* SmVO4 (I41/amd): a learned potential, quasi-harmonic to first order, on a structure that the potential relaxed and DFT didn't coefficient of linear thermal expansion parallel to c at 300 K (machine learning force field) 7.1 10⁻⁶/K [measured: linear thermal expansion coefficient 10.29 10⁻⁶/K (powder, along c, 303 to 1173 K, high-temperature X-ray diffraction)]
* PbBiCuFe₂S₆ (Cm): r²SCAN average volume per atom 21.7 A^3/atom